Computed values

Cs3K7Au2 [Cmmm] by r2SCAN meta-GGA => net magnetic moment μ 0.00 Bohr magnetons per atom
UMoO5 [Pcca] by r2SCAN+U => net magnetic moment μ 0.00 Bohr magnetons per atom
tetragonal ZnHg3Se4 [I-42m, #121] by r2SCAN meta-GGA => net magnetic moment μ 0.00 Bohr magnetons per atom
monoclinic BaSe2S [P2_1, #4] by r2SCAN meta-GGA => net magnetic moment μ 0.00 Bohr magnetons per atom
orthorhombic CuCrO4 (copper(II) chromate) [Cmcm, #63] by r2SCAN+U => net magnetic moment μ 0.00 Bohr magnetons per atom
monoclinic InAsTe3 [P2_1/m, #11] by optB86b-vdW => net magnetic moment μ 0.00 Bohr magnetons per atom
cubic CsAlO2 (cesium aluminate) [Fd-3m, #227] by HSE06 hybrid DFT => net magnetic moment μ 0.00 Bohr magnetons per atom
monoclinic Nb2Ba2O7 [C2/m, #12] by HSE06 hybrid DFT => net magnetic moment μ 0.00 Bohr magnetons per atom
triclinic Mo2Hg2O7 [P-1, #2] by r2SCAN meta-GGA => net magnetic moment μ 0.00 Bohr magnetons per atom
cubic Pd2Zr4N [Fd-3m, #227] by r2SCAN meta-GGA => net magnetic moment μ 0.00 Bohr magnetons per atom
orthorhombic Ru13Mn3 [Amm2, #38] by r2SCAN meta-GGA => net magnetic moment μ 0.10 Bohr magnetons per atom
CaTm2Ge4O12 [Cmme] by HSE06 hybrid DFT (remark: 4f moments left out) => net magnetic moment μ 0.00 Bohr magnetons per atom
orthorhombic AlH3 (aluminum hydride) [Pnnm, #58] by HSE06 hybrid DFT => net magnetic moment μ 0.00 Bohr magnetons per atom
ScCoAl [Amm2] by r2SCAN meta-GGA (remark: the magnetic order is undecided) => net magnetic moment μ 0.00 Bohr magnetons per atom
rhombohedral SnLa2CaO6 [R-3, #148] by r2SCAN meta-GGA => net magnetic moment μ 0.00 Bohr magnetons per atom
tetragonal NiFe [I4_1/amd, #141] by r2SCAN meta-GGA => net magnetic moment μ 1.84 Bohr magnetons per atom; vs expt.: Fe0.5Ni0.5 (alloy, Fm-3m): saturation moment per atom = 1.65 μB (magnetisation)
rhombohedral IrCaF6 [R-3, #148] by r2SCAN meta-GGA (remark: the magnetic order is undecided) => net magnetic moment μ 0.12 Bohr magnetons per atom
cubic ZnMg3Se4 [P-43m, #215] by r2SCAN meta-GGA => net magnetic moment μ 0.00 Bohr magnetons per atom
cubic HgMgLi2 [F-43m, #216] by r2SCAN meta-GGA => net magnetic moment μ 0.00 Bohr magnetons per atom
triclinic Ba3BiCr4P8O32 [P1, #1] by r2SCAN+U (remark: the magnetic order is undecided) => net magnetic moment μ 0.19 Bohr magnetons per atom
Nb2Te [C2/m] by r2SCAN+rVV10 => net magnetic moment μ 0.00 Bohr magnetons per atom
triclinic Zn16ZrGe15As8P24 [P1, #1] by r2SCANh => net magnetic moment μ 0.00 Bohr magnetons per atom
rhombohedral Pd4Mo [R-3m, #166] by r2SCAN+rVV10 => net magnetic moment μ 0.00 Bohr magnetons per atom
orthorhombic AgSc2S [Cmcm, #63] by r2SCAN meta-GGA => net magnetic moment μ 0.00 Bohr magnetons per atom